Fe2Co2Ge (space group R-3m) by r²SCAN -> largest atomic moment 2.85 μB, magnetisation 1.72 T, size of the spin polarisation at Fermi level 24 %, lead of parallel spins over the best other order 133 meV per magnetic atom
BaMn2Ge2 (space group I4/mmm) by r²SCAN -> volume 21.9 Å³ per atom
Fe8Ga (space group I4/mmm) by r²SCAN -> formation energy -0.04 eV per atom
K2Ag3Pb2O6 (space group P-31m) by r²SCAN -> shear modulus 19 GPa, Young's modulus 53 GPa
BiScTe3 (space group R3m) by HSE06 with spin-orbit coupling -> band gap with spin-orbit coupling in HSE06 0.00 eV
Sc2Mg (space group Cmcm) by r²SCAN -> bulk modulus 51 GPa
Sb4Se3S3 (space group Pmc21) by r2SCAN+rVV10 -> shear modulus 14 GPa, Young's modulus 35 GPa
NaNbO2 (space group P63/mmc) by HSE06 -> calculated least direct gap 2.41 eV, calculated band gap with spin-orbit coupling 2.27 eV
PtCrSbO6 (space group P42nm) by r2SCAN+U -> magnetic moment 0.00 μB per atom
Magnéli phase V4O7, transition: Néel by HSE06 fit to orders -> Curie-Weiss temperature by the fit to orders in HSE06 -29 K; vs experiment: Curie-Weiss temperature -20 K (fit above the metal-insulator transition)
Mg4HgSe5 (space group R3m) by derived from DFT (r2SCAN) -> band gap of the r2SCAN run from which G0W0 starts 1.24 eV
Be2PN3 (space group Cmc21) by HSE06 -> calculated band gap 6.33 eV
Bi2Ge3Se6 (space group R-3m) by optB86b-vdW -> formation energy -0.30 eV per atom
Mn6FeZnN2 (space group P4/mmm) by r²SCAN -> density 6.52 g/cm³, energy above competing phases 8 meV/atom, cohesive energy 3.83 eV/atom, states at Fermi level 0.37 per eV per atom
NaAu4F5 (space group I4/m), (130) surface by r2SCAN+rVV10 -> surface energy 0.26 J/m²
(10-10)-oriented RbNi2In9 surface (space group P6/mmm), non-spin-polarized by r²SCAN -> work function 3.34 eV
Li2CeN2 (space group P-3m1) by r²SCAN -> shear modulus 68 GPa, Young's modulus 171 GPa
(100)-oriented V2RuB2 surface (space group P4/mbm) by r²SCAN -> work function 4.33 eV
alpha-Li3AlH6 by r²SCAN -> formation energy -0.34 eV per atom; vs experiment: formation enthalpy -311 kJ/mol (most negative of the experimental literature values in a review)
(100)-oriented monoclinic SrBiO3 surface by r²SCAN -> surface energy 0.70 J/m²
rosiaite-type PbSb2O6 by r²SCAN -> magnetic moment 0.00 μB per atom
Sc3P2 (space group Pnma) by PBEsol -> volume 18.4 Å³ per atom
Sr3Cu2Sc2O5S2 (space group I4/mmm) by the RPA on formation and cohesion (on r2SCAN's orbitals) -> cohesive energy by the RPA 5.31 eV per atom, formation energy by the RPA -2.69 eV per atom
Cd2MnI6 (space group P-31m) by r2SCAN with spin-orbit coupling in second variation -> orbital moment of the most magnetic atom in r2SCAN 0.017 μB